PBEsol predicts that orthorhombic CoAuSn8 (C222) has an atomic volume of 23.2 Å³ per atom. In the lab, unstrained Li6CoCl8 (Fm-3m) shows a volume of 17.99 Å³/atom (diffraction). PBE predicts that Suzuki-type Li6CoCl8 (-3.6% equibiaxial strain in (001)) has an atomic volume of 17.5 Å³ per atom. PBE+D3(BJ) gives monoclinic W3MoTe8 (Pm) (-3% uniaxial deformation along [100]) an atomic volume of 24.4 Å³ per atom. PET-OMAD-S (machine-learned potential) predicts that ZrMo3C2N2 (P-3m1) (+1% biaxial strain in the (11-20) plane) has an atomic volume of 10.8 Å³ per atom. MACE-MPA-0 (machine-learned potential) gives V3Mn3Sn2 (Pm) an atomic volume of 14.9 Å³ per atom. MACE-MPA-0 (machine-learned potential) gives rhombohedral LaFeS3 (R3m) (P = 4.5 GPa) (remark: doubtful: it relaxed to a cell whose proportions differ from the given one's by over 8%) an atomic volume of 19.1 Å³ per atom. r2SCAN predicts that Pb3ZrNb2O9 (Cmmm) (+0.8% biaxial strain in the (001) plane) has an atomic volume of 13.9 Å³ per atom. EAM (force field) predicts that hexagonal WAl (P-6m2) (remark: doubtful: it relaxed to a cell whose proportions differ from the given one's by over 8%) has an atomic volume of 17.4 Å³ per atom.